{"formula": "CaNa₂S₂", "sg": "P-3m1", "xc": "rev-vdW-DF2", "theoretical band gap [eV]": 2.89}
{"formula": "HgCd₄SeTe₄", "sg": "R3m", "xc": "r2SCAN50", "theoretical band gap [eV]": 3.01}
{"formula": "Cd3ZnS2Te2", "sg": "Pmm2", "xc": "HSE06", "theoretical band gap [eV]": 1.44}
{"formula": "BeCdSe2", "sg": "Cm", "case": "at 1 GPa", "xc": "HSE06", "theoretical band gap [eV]": 2.52}
{"formula": "FrLiHgTeSe", "sg": "C2221", "xc": "DD-r2SCANH", "theoretical band gap [eV]": 1.89}
{"formula": "MgZnO₂", "sg": "Cmmm", "experiment": "MgZnO2 (alloy, P63mc): band gap 4.5 eV (film)", "xc": "HSE06", "theoretical band gap [eV]": 3.77}
{"formula": "α-N", "sg": "Pa-3", "case": "at 1 GPa", "experiment": "N2 (Pa-3): optical gap 8.5 eV (film, 6 K, VUV absorption)", "xc": "DD-RSH-CAM", "theoretical band gap [eV]": 14.62}
{"formula": "Nb2Pt", "sg": "I4/mcm", "experiment": "Nb2Pt (P42/mnm): band gap 0 eV (a metal, no gap)", "xc": "PBEsol+DMFT", "theoretical band gap [eV]": 0.00}
{"formula": "Mg₂Cd₃Se₅", "sg": "R-3m", "case": "in the Mg₂Cd₃S₅ lattice", "xc": "HSE06", "theoretical band gap [eV]": 1.21}
{"formula": "wurtzite InAs", "sg": "P63mc", "case": "-4.5% biaxial strain in the (0001) plane", "experiment": "InAs (wurtzite, P63mc): band gap 0.44 eV (nanostructure, 300 K, polarized photocurrent spectroscopy)", "xc": "HSE06", "theoretical band gap [eV]": 0.42}
{"formula": "IrRu₂", "sg": "Immm", "xc": "r2SCAN-L", "theoretical band gap [eV]": 0.00}
{"formula": "LiBaGaSb₂", "sg": "I-4m2", "xc": "WC", "theoretical band gap [eV]": 0.00}
{"formula": "Ag₂PbSiS₂Se₂", "sg": "Fmm2", "xc": "DD-RSH-CAM+SOC", "theoretical band gap [eV]": 1.97}
{"formula": "Ta3NbRh4In2", "sg": "Amm2", "case": "+1.6% biaxial strain in the (010) plane", "xc": "LDA (VWN)", "theoretical band gap [eV]": 0.00}
{"formula": "SrMg₂TeO₆", "sg": "R-3", "case": "at p = 5 GPa", "xc": "HSE06", "theoretical band gap [eV]": 5.22}
{"formula": "Ta₃Sn", "sg": "Pm-3n", "case": "under uniaxial strain of -1% in the [111] direction", "experiment": "unstrained Ta3Sn (A15, Pm-3n): band gap 0 eV (a metal, no gap)", "xc": "HSE06", "theoretical band gap [eV]": 0.00}
{"formula": "ZrCu₂Ga", "sg": "Fm-3m", "case": "[111] axis strained by -2.25%, remaining dimensions unchanged", "xc": "HSE06", "theoretical band gap [eV]": 0.00}
{"formula": "LaPt₂Zn₂", "sg": "Fmmm", "xc": "HSE12", "theoretical band gap [eV]": 0.00}
{"formula": "Fr₂PIBr₄", "sg": "I4mm", "xc": "DD-r2SCANH", "theoretical band gap [eV]": 4.16}
{"formula": "K₅AuI₄", "sg": "I4/mmm", "xc": "HISS", "theoretical band gap [eV]": 3.50}
{"formula": "VRuPtAu", "sg": "Pmmm", "case": "+3% biaxial strain in the (100) plane", "xc": "PBEsol", "theoretical band gap [eV]": 0.00}
{"formula": "Cu₇Si", "sg": "Fm-3m", "case": "under uniaxial strain of +1% in the [110] direction", "xc": "HSE06", "theoretical band gap [eV]": 0.00}
{"formula": "HfNbO4", "sg": "I-4m2", "case": "at 16 GPa", "xc": "HSE03", "theoretical band gap [eV]": 0.00}
{"formula": "HfTiRuPtSb₂", "sg": "Cc", "case": "[010] axis strained by +2.4%, remaining dimensions unchanged", "xc": "DSH+SOC", "theoretical band gap [eV]": 1.25}
{"formula": "Ga₂At₃", "sg": "I4₁/amd", "case": "(110) in-plane biaxial strain of -0.75%", "xc": "LDA", "theoretical band gap [eV]": 0.00}
{"formula": "LaPd₂B₂C", "sg": "I4/mmm", "experiment": "band gap 0 eV (LuNi2B2C type, a metal, no gap)", "xc": "HISS", "theoretical band gap [eV]": 0.00}
{"formula": "calcium trisulfide", "sg": "Aea2", "case": "(001) in-plane biaxial strain of -0.75%", "xc": "LDA", "theoretical band gap [eV]": 0.60}
{"formula": "Au2HgSiS2Se2", "sg": "Fmm2", "xc": "HSE06", "theoretical band gap [eV]": 0.48}
{"formula": "BaFe₂PAs", "sg": "I4mm", "xc": "PBEsol+DMFT", "theoretical band gap [eV]": 0.00}
{"formula": "BaAu₂B₂", "sg": "I4/mmm", "case": "in the BaRh₂B₂ lattice", "xc": "HSE06", "theoretical band gap [eV]": 0.00}
{"formula": "CaReF6", "sg": "R-3", "case": "-1% biaxial strain in the (11-20) plane", "xc": "PBEsol", "theoretical band gap [eV]": 1.55}
{"formula": "Sc₂SbSe", "sg": "R3m", "xc": "rSCAN", "theoretical band gap [eV]": 0.00}